[MACE-MPA-0 (machine-learned potential)] RuNi₂Cu₃ in Pm, No. 6: volume = 12.0 Å³/atom
[rVV10] Xe in Fmmm, No. 69: volume = 59.6 Å³/atom
[PET-OMat-S (machine-learned potential)] NaCa₃Ta₄N₈ in R3̄m, No. 166, -0.75% uniaxial strain along [11-20]: volume = 12.1 Å³/atom
[DFT (r2SCAN)] Ni3AgSb2Bi in Cm, +1.5% uniaxial strain along [001]: volume = 18.3 Å³/atom
[DFT-PBEsol] BaVBr₆ in R3̄, No. 148: volume = 27.8 Å³/atom
[DFT (r2SCAN)] K₂NiPbO₄ in P2/m, No. 10, spins alternating (010) planes: volume = 14.0 Å³/atom
[PET-OMat-S (machine-learned potential)] GaAl3P2As2 in Amm2, -1.6% biaxial strain in the (010) plane: volume = 21.7 Å³/atom
[EAM (force field)] FePd₆Ni₂ in Fmmm, No. 69, +2.4% biaxial strain in the (001) plane: volume = 13.9 Å³/atom
[optPBE-vdW] C₂₀H₈N₂S₄ in P2₁, No. 4, at 1.5 GPa: volume = 11.2 Å³/atom [measured: C20H8N2S4 (P21) at ambient pressure: volume = 12.16 Å³/atom (298 K, diffraction)]
[DFT (r2SCAN)] K₂LiAgPbO₄ in Cm, No. 8: volume = 15.5 Å³/atom
[MACE-MPA-0 (machine-learned potential)] InBiSe₂ in C2/c, No. 15: volume = 29.4 Å³/atom
[CAM-B3LYP] orthorhombic SrZrO₃ in Pnma, No. 62, +1.2% uniaxial strain along [100]: volume = 14.0 Å³/atom [measured: unstrained SrZrO3 (Pnma): volume = 13.79 Å³/atom (diffraction)]
[PET-OMat-S (machine-learned potential)] PuSn₂ in Cmmm, No. 65 (remark: doubtful: it relaxed to a cell whose proportions differ from the given one's by over 8%): volume = 26.2 Å³/atom
[DFT (r2SCAN)] ZrPtGe2 in P4/nmm, at 2 GPa: volume = 17.1 Å³/atom
[r²SCAN+rVV10] Sr₂MnGe₂OS₆ in P4̄2₁m, No. 113, spins alternating (100) planes: volume = 23.2 Å³/atom [measured: Sr2MnGe2OS6 (P-421m): volume = 23.42 Å³/atom (293 K, diffraction)]
[DFT (r2SCAN)] Mg₅ZnSe₃Te₃ in P3m1, No. 156, -1.5% biaxial strain in the (11-20) plane: volume = 28.6 Å³/atom
[PET-OMAD-S+D3(BJ) (machine-learned potential)] InGa₇Te₂Se₆ in P3m1, No. 156, at 2 GPa: volume = 23.5 Å³/atom
[DFT-PBEsol] TcPt3O6 in Cmmm, +1.5% biaxial strain in the (010) plane: volume = 11.3 Å³/atom
[DFT (r2SCAN)] YCuGa in C2/m: volume = 18.8 Å³/atom
[hybrid DFT (HSE06)] WNi₇ in P6̄m2, No. 187: volume = 11.0 Å³/atom
[DFT-PBEsol] Sr2CuF6 in Cmce: volume = 14.8 Å³/atom [measured: volume = 14.88 Å³/atom (diffraction)]
[MACE-MPA-0 (machine-learned potential)] RbScHf₂O₆ in P4/mmm, No. 123: volume = 15.2 Å³/atom
[GFN1-xTB (tight binding)] PtCu₈ in I4/mmm, No. 139: volume = 14.2 Å³/atom
[PET-OMat-S (machine-learned potential)] La₆InSn₂ in P6̄2m, No. 189: volume = 34.0 Å³/atom
[PET-OMat-S (machine-learned potential)] B4BiAsSb2 in Amm2, +0.8% biaxial strain in the (001) plane: volume = 18.1 Å³/atom
[DFT-PBEsol] Mo₃Cd in Pm3̄n, No. 223: volume = 15.9 Å³/atom
[MACE-MPA-0 (machine-learned potential)] Ti₈CoPd₃ in P4/mmm, No. 123, +2% biaxial strain in the (110) plane: volume = 15.8 Å³/atom
[DFT-PBEsol] K2TlNbO4 in I-42m: volume = 19.8 Å³/atom
[DFT (LDA)] Nb2Pd3Ag in P4mm: volume = 15.5 Å³/atom
[DFT (LDA)] h-GaTe, at 2 GPa: volume = 27.7 Å³/atom [measured: GaTe (C2/m) at ambient pressure: volume = 29.94 Å³/atom (diffraction)]
[DFT-PBEsol] Hf₄ScGaN₂ in P6̄m2, No. 187: volume = 16.1 Å³/atom
[MS-B86bl] Bi₄SiSe₈ in F4̄3m, No. 216: volume = 31.5 Å³/atom